Calculated properties

Compound  Symmetry  Case  Theory  Result  experiment
hexagonal LaAgAs  P6₃/mmc, #194  -  HISS  minimum optical phonon frequency ω_min at the Γ point (imaginary modes negative) 59.63 cm^-1  -
Mg2GeO4  Fd-3m  -  PBEsol  minimum optical phonon frequency ω_min at the Γ point (imaginary modes negative) 202.2 cm^-1; ⟨ε∞⟩ 3.443; mean long-wavelength refractive index 1.855; birefringence Δn (ne − no) 0.000  refractive index 1.769 (powder, at 589 nm, grain immersion in white light)
orthorhombic calcium pyrotantalate  Cmcm, #63  at 20 GPa  PBEsol  minimum optical phonon frequency ω_min at the Γ point (imaginary modes negative) -208.5 cm^-1; ⟨ε∞⟩ 4.674; mean long-wavelength refractive index 2.162  -
monoclinic Ag₂Al  Cm, #8  -  PET-OMat-S (machine-learned potential)  minimum optical phonon frequency ω_min at the Γ point (imaginary modes negative) 58.30 cm^-1  -
ZrNi5As  P4/mmm  -  PBEsol  minimum optical phonon frequency ω_min at the Γ point (imaginary modes negative) 127.5 cm^-1; e-ph resistivity at 300 K (I ∥ ab) 36.55 μΩ·cm; phonon-limited electrical resistivity ρc at 300 K 34.54 μΩ·cm; dimensionless electron–phonon coupling λel-ph 0.199; electron mean free path at 300 K 8.155 nm  -
trigonal Pd₂In₃  P3̄m1, #164  +1.2% axial strain in the [0001] direction  MACE-MPA-0 (machine-learned potential)  minimum optical phonon frequency ω_min at the Γ point (imaginary modes negative) 78.24 cm^-1  -
NaCeOsH6  F-43m  at 8 GPa  PBEsol  minimum optical phonon frequency ω_min at the Γ point (imaginary modes negative) 155.9 cm^-1  -
orthorhombic LaReSi₂  Cmcm, #63  -  r²SCAN  minimum optical phonon frequency ω_min at the Γ point (imaginary modes negative) 93.38 cm^-1  -
monoclinic KTl₂TaO₄  Cm, #8  -  PBEsol  minimum optical phonon frequency ω_min at the Γ point (imaginary modes negative) 22.46 cm^-1  -
rhombohedral ZnPbF₆  R3̄, #148  -  PBEsol  minimum optical phonon frequency ω_min at the Γ point (imaginary modes negative) 108.0 cm^-1  -
monoclinic Cu₂Ga₂Se₃Te  C2, #5  +1.2% shear deformation between [100] and [010]  r²SCAN  minimum optical phonon frequency ω_min at the Γ point (imaginary modes negative) 63.07 cm^-1  -
hexagonal Sc₃PtGa₃Si₂  P6̄2m, #189  -  PBEsol  minimum optical phonon frequency ω_min at the Γ point (imaginary modes negative) 108.9 cm^-1; e-ph resistivity at 300 K (I ∥ ab) 46.12 μΩ·cm; phonon-limited electrical resistivity ρc at 300 K 70.05 μΩ·cm; dimensionless electron–phonon coupling λel-ph 0.604; electron mean free path at 300 K 4.754 nm  -
orthorhombic YCuSe₂  Pnma, #62  -  PBEsol  minimum optical phonon frequency ω_min at the Γ point (imaginary modes negative) 31.15 cm^-1  -
trigonal Bi₄Sb₂S₃  P3̄m1, #164  under biaxial strain of +2.25% in the (0001) plane  HSE06+D3  minimum optical phonon frequency ω_min at the Γ point (imaginary modes negative) -81.87 cm^-1  -
orthorhombic B₂NP  Pmn2₁, #31  at 9 GPa  r²SCAN  minimum optical phonon frequency ω_min at the Γ point (imaginary modes negative) 232.0 cm^-1  -
β-MoSi2  P6222  +2.4% biaxial strain in the (10-10) plane  r²SCAN  minimum optical phonon frequency ω_min at the Γ point (imaginary modes negative) 194.9 cm^-1  -